Compound; Space group; System; Theory; Remark; Computed Eg (direct) [eV]; observed
CdSnSeTe; #31; lattice fixed to that of SnGeSeTe; HSE06; -; 1.162; -
InAl5As3Bi3; #156; lattice fixed to that of InAl5As3Sb3; HISS; -; 0.788; -
BN; P-6m2; -4.5% uniaxial strain along [1-100], other dimensions held; GFN1-xTB (tight binding); -; 4.131; BN (hexagonal (h-BN), P63/mmc): smallest direct gap 6.4 eV (film, 300 K, photocurrent spectroscopy)
AgBaSb; #187; -; r2SCAN; doubtful: the gap is so narrow that the bands may be crossed or inverted; 1.013; -
ZrTl2Br5I; #107; -; GW (G₀W₀@PBE); -; 4.082; -
magnesium aluminate spinel; -; biaxial ε∥ = -2.4%, (111) plane; GLLB-SC; -; 9.281; -
TiSi2C3; #156; at 5 GPa; evGW0@r2SCAN; -; 1.990; -
sodium bismuth titanate (NaBiTi2O6); #44; lattice fixed to that of NaBiHf2O6; vdW-DF3-opt1; -; 2.586; unstrained NaBiTi2O6 (alloy, R3c): band gap 3.26 eV (diffuse reflectance)
AgK3C4N4; #161; -; M06-SX; -; 6.257; -
CdHg2ZnTe4; P-4m2; -2% biaxial strain in the (110) plane; GW (G₀W₀@HSE06); -; 0.899; -
lanthanum aluminate (LaAlO3); #74; -; DD-r2SCANH; -; 6.125; LaAlO3 (perovskite, R-3c): band gap 5.6 eV
Ga3InN4; #38; +2% (001) biaxial strain, out-of-plane dimension fixed; DD-r2SCANH; -; 1.725; Ga3InN4 (alloy, P63mc): band gap 2.55 eV (film, 105 nm, 295 K, optical transmission)
Tl2CdPbBr6; R3; -; DD-PBE0; -; 4.022; -
Mg2ZnCdTe4; I-4; -; r2SCAN; -; 2.242; -
Sc2Sr3O6; #139; -; GW (G₀W₀@r2SCAN); -; 4.075; -
beta-beryllium oxide; -; +1% [110] uniaxial strain; WC; -; 7.212; unstrained BeO (bromellite, P63mc): band gap 10.2 eV